DFT results

crystal, symmetry, experiment, method, energy of formation [eV per atom]
sodium niobate, R3c, "NaNbO3 (orthorhombic perovskite, Pbcm): formation enthalpy = -1299 kJ/mol, or -2.692 eV/atom (powder, 298 K, oxide melt solution calorimetry with thermochemical cycle)", DFT (LDA), -2.84